| formula | symmetry | system | functional | result | experimental value |
|---|---|---|---|---|---|
| Pb2Co3Fe3C2 | Pmmm, #47 | +0.5% biaxial strain in the (100) plane | SevenNet-0 (machine-learned potential) | energy difference ΔE with respect to the unstrained lattice 0.388 meV atom⁻¹; mean in-plane normal stress in the tension-positive convention 1.011 GPa | - |
| HfRuV2S8 | P2/m | - | MACE-MPA-0 (machine-learned potential) | mean atomic volume 17.7 Å^3/atom | - |
| NiAs-type SnIr | P63/mmc, #194 | +4.5% uniaxial strain along [1-100] | PET-OMat-S (machine-learned potential) | mean atomic volume 20.1 Å^3/atom | unstrained SnIr (P63/mmc): volume 19.05 Å³/atom (diffraction) |
| Sn2GeSi5 | Pmm2 | - | PET-OMAD-S (machine-learned potential) | B_0 69 GPa | - |
| In2NP | P3m1, #156 | - | DFT (PBE) | elastic constant C44 27.34 GPa | - |
| HgCd2S2Se | P3m1, #156 | - | HSE06@PBE | theoretical band gap 0.91 eV | - |
| Mo4Se3Te5 | P3m1, #156 | - | rev-vdW-DF2 | electron band mass 0.59 m_e | - |
| Al3B5N8 | Pmm2, #25 | - | DFT-LDA | enthalpy of formation -1.33 eV per atom | - |
| GaB2N2P | Cm, #8 | - | DFT (PBEsol) | enthalpy of formation -0.40 eV per atom | - |
| SnMg2GeO6 | Cm, #8 | -1.5% biaxial strain in the (100) plane, other dimensions held | DFT (PBEsol) | average nearest-neighbor distance 1.858 Å; shortest bond length from Ge to its first coordination sphere 1.710 Å; maximum distance from Ge to its first-shell neighbors 1.849 Å | - |
| ZnCdTe2 | Pmn21, #31 | +2% biaxial strain in the (001) plane, other dimensions held | PBE+D3 | energy difference ΔE with respect to the unstrained lattice 8.557 meV atom⁻¹; mean in-plane normal stress in the tension-positive convention 2.055 GPa | - |
| IrRe3 | I4/mmm, #139 | - | MS2 | average DOS within approximately ±0.2 eV of the Fermi level 0.736 states/eV per atom; average Fermi velocity 5.730 10⁵ m/s | - |
| Ti4FeIr2Cu | R-3m | - | DFT (PBEsol) | enthalpy of formation -0.59 eV per atom | - |
| SnS2 | - | sheet, on the lattice of WS2 | DFT (PBE) | average DOS within approximately ±0.2 eV of the Fermi level 0.540 states/eV per atom | - |
| CuVO4 | Imma, #74 | +2% uniaxial strain along [001] | PET-OMat-S (machine-learned potential) | energy difference ΔE with respect to the unstrained lattice 0.502 meV atom⁻¹; σ (uniaxial, tension positive) 0.656 GPa | - |
| PbCuGd | P63/mmc, #194 | - | DFT (PBE) | net spin moment 2.36 μB/atom | - |
| InAgPt6 | P4/mmm, #123 | - | MACE-MPA-0 (machine-learned potential) | mean atomic volume 16.3 Å^3/atom | - |
| RbCsSiBrI5 | Imm2, #44 | +0.8% biaxial strain in the (001) plane | SevenNet-0 (machine-learned potential) | energy difference ΔE with respect to the unstrained lattice 0.165 meV atom⁻¹; mean in-plane normal stress in the tension-positive convention 0.075 GPa | - |
| Hf3Nb3Si2 | R32 | - | r2SCAN meta-GGA | average DOS within approximately ±0.2 eV of the Fermi level 1.112 states/eV per atom | - |
| Zr3TiO8 | P-4m2 | at 6 GPa | MACE-MPA-0 (machine-learned potential) | mean atomic volume 11.0 Å^3/atom | - |
| SbAlSe2Te | R3m, #160 | on the lattice of SbScSe2Te | HSE06 hybrid DFT | theoretical E_g^dir 0.718 eV | - |
| AlGa2In2N5 | Imm2, #44 | - | DFT (PBEsol) | directionally averaged hole effective mass (harmonic mean) 0.269 m_e | - |
| NbTaK2O6 | P4/mmm, #123 | - | DFT (PBE) | theoretical E_g^dir 1.960 eV | - |
| Janus SnSSe | P3m1, #156 | - | PBE+D3(BJ) | theoretical band gap 0.76 eV | SnSSe (alloy, P-3m1): band gap 1.59 eV (nanostructure, diffuse reflectance) |